formula  symmetry  method  volume [Å³/atom]  lab value
CsAu3Se2  P-3m1  GGA-PBEsol  30  volume = 29.64 Å³/atom (diffraction)
La2CdGeO6  R-3  r²SCAN  13  -